{"compound": "KCu4Se3", "space_group": "P4/mmm", "system": "-1.2% uniaxial strain along [100]", "method": "optB86b-vdW", "DOS within ~0.2 eV of E_F [states/eV per atom]": 0.409}
{"compound": "WSi3C4", "space_group": "P3m1, no. 156", "method": "GFN1-xTB (tight binding)", "DOS within ~0.2 eV of E_F [states/eV per atom]": 0.242}
{"compound": "nickel", "method": "PBE", "DOS within ~0.2 eV of E_F [states/eV per atom]": 1.679, "mean Fermi speed [10⁵ m/s]": 2.870, "spin polarization near the Fermi level [%]": -79.75, "largest local magnetic moment (spin contribution) [μ_B]": 0.635, "measured": "ordered moment 0.6 μB (for Ni, reduced to saturation at 0 K)"}
{"compound": "Nb2AsP", "space_group": "Imm2", "system": "+1% biaxial strain in the (001) plane", "method": "AM05", "remark": "doubtful", "DOS within ~0.2 eV of E_F [states/eV per atom]": 0.172}
{"compound": "copper", "method": "PBE+D3", "DOS within ~0.2 eV of E_F [states/eV per atom]": 0.298, "mean Fermi speed [10⁵ m/s]": 10.94, "G_VRH [GPa]": 63.87, "E_VRH [GPa]": 169.6, "ν_VRH": 0.328, "polycrystalline P-wave velocity [km s⁻¹]": 5.206, "measured": "shear modulus 46 GPa (99.90% pure), Young's modulus 120 GPa (fcc), Poisson's ratio 0.343 (A1 (fcc)), longitudinal speed of sound 4700 m/s (typical value)"}
{"compound": "Ta2Ag", "space_group": "Cmmm, no. 65", "method": "PBE", "DOS within ~0.2 eV of E_F [states/eV per atom]": 0.925}
{"compound": "TaRu3", "space_group": "Pm-3m, no. 221", "method": "MS2", "DOS within ~0.2 eV of E_F [states/eV per atom]": 1.077, "mean Fermi speed [10⁵ m/s]": 4.985}
{"compound": "IrCo2Si6", "space_group": "P-3m1, no. 164", "system": "under 5 GPa pressure", "method": "PBEsol", "DOS within ~0.2 eV of E_F [states/eV per atom]": 0.326}
{"compound": "Li3Ag", "space_group": "I4/mmm, no. 139", "method": "PBEsol", "DOS within ~0.2 eV of E_F [states/eV per atom]": 0.364, "G_VRH [GPa]": 11.38, "E_VRH [GPa]": 30.14, "C11 [GPa]": 38.46, "C12 [GPa]": 20.07, "C13 [GPa]": 26.83}
{"compound": "CSi7", "space_group": "Amm2, no. 38", "system": "+2.4% biaxial strain parallel to (100), zero out-of-plane strain", "method": "r2SCAN", "DOS within ~0.2 eV of E_F [states/eV per atom]": 0.049, "average in-plane normal stress (+ tensile, − compressive) [GPa]": 6.166}
{"compound": "PdCu5", "space_group": "C2/m, no. 12", "system": "under biaxial strain of +1.6% in the (010) plane", "method": "PBE", "DOS within ~0.2 eV of E_F [states/eV per atom]": 0.329, "elastic strain energy [meV atom⁻¹]": 4.322, "average in-plane normal stress (+ tensile, − compressive) [GPa]": 3.494}
{"compound": "WSiC2", "space_group": "P3m1, no. 156", "system": "under biaxial strain of +0.5% in the (0001) plane", "method": "PBEsol", "remark": "doubtful: the average over energy may be far from the value at the Fermi level itself, and can even change the other way", "DOS within ~0.2 eV of E_F [states/eV per atom]": 0.344}
{"compound": "Ti3IrSi4", "space_group": "Pm, no. 6", "method": "PBEsol", "DOS within ~0.2 eV of E_F [states/eV per atom]": 0.555}
{"compound": "TiSnS2Se2", "system": "sheet, -1% biaxial strain in its plane", "method": "LDA", "DOS within ~0.2 eV of E_F [states/eV per atom]": 0.158, "elastic strain energy [meV atom⁻¹]": 2.287, "average in-plane stress (tensile positive) [N/m]": -0.922}
{"compound": "SbNbBi2Cl2", "space_group": "P3m1, no. 156", "method": "vdW-DF-C09", "DOS within ~0.2 eV of E_F [states/eV per atom]": 0.559}
{"compound": "Ta2F", "space_group": "Fmmm, no. 69", "method": "LDA", "DOS within ~0.2 eV of E_F [states/eV per atom]": 0.601, "mean Fermi speed [10⁵ m/s]": 5.060}
{"compound": "WNb3", "space_group": "Pmma, no. 51", "system": "fixed WMo3 cell", "method": "PBEsol", "DOS within ~0.2 eV of E_F [states/eV per atom]": 0.895}
{"compound": "Ni2PdIn3", "space_group": "Cmmm, no. 65", "system": "under biaxial strain of +3% in the (001) plane", "method": "WC", "DOS within ~0.2 eV of E_F [states/eV per atom]": 0.555, "elastic strain energy [meV atom⁻¹]": 22.93, "average in-plane normal stress (+ tensile, − compressive) [GPa]": 6.037}
{"compound": "TiNb2CN2", "space_group": "Imm2, no. 44", "system": "+1.5% axial strain in the [001] direction", "method": "PBE", "DOS within ~0.2 eV of E_F [states/eV per atom]": 0.345}
{"compound": "cadmium germanium nitride", "space_group": "R3m, no. 160", "system": "under 12 GPa pressure", "method": "LDA", "remark": "doubtful", "DOS within ~0.2 eV of E_F [states/eV per atom]": 0.080}
{"compound": "WMo2", "space_group": "Fmmm", "system": "+2% biaxial strain in the (100) plane", "method": "r2SCAN", "DOS within ~0.2 eV of E_F [states/eV per atom]": 0.506, "mean Fermi speed [10⁵ m/s]": 7.677, "elastic strain energy [meV atom⁻¹]": 22.36, "average in-plane normal stress (+ tensile, − compressive) [GPa]": 11.00}
{"compound": "Cr3Se4", "system": "sheet, +2% uniaxial strain along a shortest lattice vector, other dimensions held", "method": "PW91", "DOS within ~0.2 eV of E_F [states/eV per atom]": 0.466, "spin polarization near the Fermi level [%]": 97.10, "largest local magnetic moment (spin contribution) [μ_B]": 3.347}
{"compound": "PdNi2", "space_group": "Immm, no. 71", "system": "+1.5% axial strain along [001] at fixed cross-section", "method": "PBE", "DOS within ~0.2 eV of E_F [states/eV per atom]": 1.721, "mean Fermi speed [10⁵ m/s]": 2.292, "spin polarization near the Fermi level [%]": -82.55, "largest local magnetic moment (spin contribution) [μ_B]": 0.814, "elastic strain energy [meV atom⁻¹]": 1.847}
{"compound": "TiW2NbC4", "space_group": "Pmm2, no. 25", "method": "SCAN", "DOS within ~0.2 eV of E_F [states/eV per atom]": 0.522}